Compound	Space group	Case	Theory	Remark	Result	experimental value
rhombohedral Sr2NH	R-3m, #166	(10-10) surface, 5.4 Å film	TASK	-	calculated direct gap E_g,dir 1.043 eV	-
H2Cd2O3	P-3m1	sheet, 2 layers	LDA	-	calculated direct gap E_g,dir 0.768 eV	-
monoclinic Pb3S2Se	P2_1/m, #11	(010) surface, 12.0 Å film	r2SCAN+rVV10	-	calculated direct gap E_g,dir 1.560 eV	-
monoclinic Cd2HgZn2S5 (cadmium mercury zinc sulfide)	Cm, #8	(010) surface, 7.9 Å film	HSEsol	-	calculated direct gap E_g,dir 2.545 eV	-
SrO2	Immm	-	r2SCAN+rVV10	-	calculated direct gap E_g,dir 2.778 eV	-
tetragonal Li2GeF6	P4_2/mnm, #136	(100) surface, 9.2 Å film	PBEsol	-	calculated direct gap E_g,dir 3.179 eV	-
monoclinic In4AlP4Sb	Cm, #8	(11-20) surface, 8.4 Å film	r2SCAN+D3(BJ)	-	calculated direct gap E_g,dir 1.527 eV	-
lithium niobate-type MgTiO3	-	(11-20) surface, 10.1 Å film	vdW-DF3-opt1	-	calculated direct gap E_g,dir 2.994 eV	bulk MgTiO3 (geikielite, R-3): band gap = 3.7 eV
orthorhombic Ga3PAsSb	Cmc2_1, #36	-	HSE06	-	calculated direct gap E_g,dir 1.029 eV	-
tetragonal InGa2As2Sb	I-4m2, #119	-	r²SCAN	doubtful: the gap is so narrow that the bands may be crossed or inverted	calculated direct gap E_g,dir 0.077 eV	-
LiScSi2O6 clinopyroxene	C2/c, #15	(001) surface, 5.0 Å film	HSE06	-	calculated direct gap E_g,dir 4.841 eV	-
tetragonal Hg3ZnSe4 (mercury zinc selenide)	I-42m, #121	(100) surface, 15.0 Å film	HSE06	-	calculated direct gap E_g,dir 1.131 eV	-
tetragonal AgCuAl2Te4 (silver copper aluminum telluride)	I-42m, #121	-	HSEsol	-	calculated direct gap E_g,dir 1.399 eV	-
tetragonal Cs2RuO2Cl4	I4/mmm, #139	(100) surface, 14.5 Å film	PBEsol	-	calculated direct gap E_g,dir 1.114 eV	-
trigonal Pb2CdSe3 (lead cadmium selenide)	P-3m1, #164	(10-10) surface, 14.6 Å film	HSE06	-	calculated direct gap E_g,dir 1.475 eV	-
rhombohedral CaMgP2Se6	R3, #146	-	vdW-DF-cx	-	calculated direct gap E_g,dir 2.400 eV	-
Ga2Al3Sb5	I-4m2	(100) surface, 8.7 Å film	HISS	-	calculated direct gap E_g,dir 1.660 eV	-
monoclinic Pb6S2SeTe3	C2/m, #12	-	r2SCAN+rVV10	-	calculated direct gap E_g,dir 0.806 eV	-
monoclinic AsP	P2_1/m, #11	sheet, 3 layers	HSE06+D3(BJ)	-	calculated direct gap E_g,dir 1.276 eV	bulk P0.5As0.5 (alloy, Cmce): band gap = 0.26 eV (absorption edge from polarised infrared reflection)
monoclinic Ca2PbBr6 (calcium lead bromide)	C2/m, #12	sheet, 2 layers	HSE06+D3	-	calculated direct gap E_g,dir 4.543 eV	-
Ba2Hf3O8	C2/m	-	HSE06	-	calculated direct gap E_g,dir 5.828 eV	-
Rb2AuCuTe2 (rubidium gold copper telluride)	-	(100) film, about 8 Å thick (on the ordered crystal's own axes), with Cs for the outermost Rb	PBEsol	-	calculated direct gap E_g,dir 1.274 eV	-
monoclinic Sb2SeTe2	P2_1/m, #11	sheet, 1 layer	HSE12s	-	calculated direct gap E_g,dir 1.253 eV	bulk Sb2SeTe2 (alloy, R-3m): band gap = 0.42 eV (98 K, FTIR)
FrTlCl3 (francium thallium chloride)	-	(110) film, about 8 Å thick	r²SCAN	-	calculated direct gap E_g,dir 2.579 eV	-
orthorhombic ZnV2O6 (zinc vanadium oxide)	Amm2, #38	-	HISS	-	calculated direct gap E_g,dir 4.117 eV	ZnV2O6 (C2/m): smallest direct gap = 2.6 eV (powder, diffuse reflectance)
orthorhombic Sr3As2 (strontium arsenide)	Immm, #71	(100) surface, 9.1 Å film	HISS+SOC	doubtful: the gap is so narrow that the bands may be crossed or inverted	calculated direct gap E_g,dir 0.068 eV	-
orthorhombic RbSnCl3 (rubidium tin chloride)	Amm2, #38	-	HISS	-	calculated direct gap E_g,dir 1.392 eV; harmonic average of the effective mass of holes over crystal directions 0.113 m0	-
orthorhombic CsAlSe2 (cesium aluminum selenide)	Ama2, #40	(110) surface, 8.3 Å film	N12-SX	-	calculated direct gap E_g,dir 3.318 eV	-
trigonal ZrGe2O6	P-31m, #162	(11-20) surface, 9.8 Å film	PBEsol	-	calculated direct gap E_g,dir 3.553 eV	-
R-Nb2O5	C2/m	(010) surface, 7.6 Å film	HSE03	-	calculated direct gap E_g,dir 4.259 eV	bulk Nb2O5 (orthorhombic, Pbam): band gap = 3.5 eV
orthorhombic Mo2S3Te	Pmc2_1, #26	sheet, 2 layers	rVV10	-	calculated direct gap E_g,dir 0.566 eV	-
BaAl2S4 (barium aluminum sulfide)	-	(100) film, about 8 Å thick (on the ordered crystal's own axes)	HSE06	-	calculated direct gap E_g,dir 4.581 eV	-